Simulation summary

vdW-DF-cx gives Sr₃MnN₃ (space group P6₃/m, No. 176) (ferromagnetically ordered) a net spin moment of 0.17 μB per atom. GGA-PBEsol predicts that A15 Nb₃Ir has a V/N of 16.7 Å³/atom. Measurements on it find a volume of 16.89 Å³/atom (diffraction). HSEsol gives SrEuAg₂Cu₂Ge₄ (space group C222, No. 21) a D(E) averaged from about 0.2 eV below to about 0.2 eV above EF of 0.279 states/eV per atom, a spin polarization near the Fermi level of 5.99 % and a highest spin moment of any atom of 6.924 μB. GGA-PBEsol predicts that MgPbMn₂Te₄ (space group R3m, No. 160) (in the MgHgMn₂Te₄ lattice) has a net spin moment of 1.23 μB per atom. GGA-PBEsol gives Mg6STeSe4 (space group C2/m) a V/N of 20.7 Å³/atom. Stillinger-Weber (force field) gives Cd₆S₂SeTe₃ (space group P3m1, No. 156) (+2% axial strain along [0001] at fixed cross-section) a strain energy of 3.315 meV per atom and an applied uniaxial stress (σ > 0 for tension) of 1.774 GPa. GGA-PBEsol gives a sheet of SnMgSSe (under an in-plane biaxial strain of +2.25%) (remark: doubtful) an ionization potential (IP) of 5.73 eV. DD-RSH-CAM+SOC gives YCuSnS3 (space group P21/m) (+3% biaxial strain in the (001) plane, other dimensions held) a calculated direct gap Eg,dir of 2.390 eV. GGA-PBEsol gives MoPt3 (space group Pm-3m) (+1.5% biaxial strain in the (001) plane) (remark: doubtful) a mean Fermi velocity ⟨vF⟩ of 3.009 10⁵ m/s. HSE predicts that ordered AgSn₁.₅Si₀.₅As₃ (space group P1, No. 1) has a heat of formation of -0.04 eV/atom. GGA-PBEsol gives A15 Mo₃Ir a D(E) averaged from about 0.2 eV below to about 0.2 eV above EF of 1.176 states/eV per atom. GGA-PBEsol predicts that Pb₂AlBiO₆ (space group I4/m, No. 87) has a calculated band gap Eg of 0.56 eV.